DFT results

Calculations on Zn₂STe [#160] (+2.25% uniaxial strain along [0001], other dimensions held) with r2SCAN meta-GGA yield a strain-induced change in total energy of 3.772 meV per atom and a uniaxial stress (tension positive) of 2.586 GPa.
With PET-OMat-S (machine-learned potential), we obtain for Zn₈S₅Se₃ [#156] a ΔHf of -0.77 eV per atom.
With PBE+D3, we obtain for tetragonal lanthanum oxyfluoride [#129] an average volume per atom of 16.0 A^3/atom. In the lab, it shows a volume of 16.32 Å³/atom (diffraction).
With MACE-MPA-0 (machine-learned potential), we obtain for Au₂Ni₃In₂ [#8] a frequency of the lowest Γ-point optical mode (negative values denote imaginary frequencies) of 54.92 cm⁻¹.
With GGA-PBE, we obtain for HfTa3C4 [Pm-3m] (at 2.5 GPa) an average volume per atom of 11.4 A^3/atom.
With DFT-LDA, we obtain for Ge₃C [#164] (remark: doubtful) an electronic density of states near the Fermi level (within about 0.2 eV) of 0.097 states/eV per atom.
Calculations on CsBr [P63/mmc] with GGA-PBE yield an arithmetic mean of the Voigt and Reuss shear moduli of 2.07 GPa, an E_Hill of 5.72 GPa, a total energy with respect to the CsCl structure type of -1.30 meV per atom and a Poisson's ratio (Voigt–Reuss–Hill average) of 0.382. Measurements on CsBr (Pm-3m) find a Young's modulus of 22.3 GPa (polycrystal, 300 K, Hill average computed from single-crystal elastic constants). Measurements on CsBr (cubic, Pm-3m) find a shear modulus of 8.8 GPa (293 K, polycrystal average from single-crystal data) and a Poisson's ratio of 0.26 (polycrystal, 293 K).
Calculations on In₂PSb [#123] (on the lattice of In2AsSb) with r2SCAN meta-GGA yield an electronic density of states near the Fermi level (within about 0.2 eV) of 0.581 states/eV per atom and a mean carrier speed at the Fermi energy of 7.158 10⁵ m/s.
With revPBE, we obtain for In2AlGaO6 [R3] (-2% biaxial strain in the (0001) plane) a calculated energy gap of 2.24 eV.
With GGA-PBEsol, we obtain for MgAg₂SnS₄ [#82] a mh* (harmonic average over directions) of 0.360 m_e.
Calculations on HfZrC₂ [#166] with PW91 yield an average volume per atom of 12.9 A^3/atom.
Calculations on Sc₂AlGa₃N₆ [#6] with GGA-PBEsol (remark: doubtful) yield a mh* (harmonic average over directions) of 0.519 m_e.